DFT results

Sc2InN3 [C2/m, no. 12], (100) facet, 9.6-Å-thick slab / DFT (PBE) / electron affinity: 3.8 eV
SnPtSSe3 [Pm, no. 6], 2D form, 4L / hybrid DFT (HSE06) (remark: doubtful) / electron affinity: 4.5 eV
InSbSeTe2 [R3m, no. 160], 2D form, 2L / DFT (LDA) (remark: doubtful) / electron affinity: 4.6 eV
Ge4SSeTe2 [Cm, no. 8], (010) facet, 6.0-Å-thick slab / DFT (PBE) / electron affinity: 4.1 eV
beta-Ge3N4 [P63/m], (0001) surface, 6.2 Å film / HSE06@PBE / electron affinity: 4.8 eV
rutile GeO2 [P42/mnm], (001) surface, 5.8 Å film / DFT (PBEsol) / electron affinity: 5.6 eV
Sn2SiGeSe8, sheet / HSE06@PBE / electron affinity: 5.6 eV
CuBiOTe [P4/nmm], (100) surface, 4.0 Å film / DFT (r2SCAN) / electron affinity: 3.7 eV
MgO [F-43m, no. 216], (110) facet, 9.8-Å-thick slab / r2SCAN+D4 / electron affinity: 2.4 eV; vs measured: MgO (rocksalt, Fm-3m): electron affinity = 0.85 eV (300 K)
LuN [Fm-3m, no. 225], (001) facet, 11.7-Å-thick slab / DFT (PBE) / electron affinity: 3.1 eV
2H-WSSe [P6_3mc, no. 186], 2D form, 2L / DFT (PBE) (remark: doubtful) / electron affinity: 3.3 eV
B6P [R-3m], (10-11) surface, 9.5 Å film / DFT (PBE) / electron affinity: 5.5 eV
ordered GaAs0.6Sb0.4 [Cm, no. 8], (010) facet, 8.4-Å-thick slab / SCAN / electron affinity: 4.0 eV
zinc-blende GaP [F-43m], (110) surface, 21.1 Å film / PBE+D3 / electron affinity: 4.3 eV; vs measured: electron affinity = 3.74 eV ((110) face, photoemission ionisation energy less the band gap)
AlGa5N6 [P31m, no. 157], (10-10) facet, 14.4-Å-thick slab / DFT (PBE) / electron affinity: 4.0 eV
GaAl2AsSb2 [Imm2, no. 44], (100) facet, 4.2-Å-thick slab / PBE+D3(BJ) / electron affinity: 3.7 eV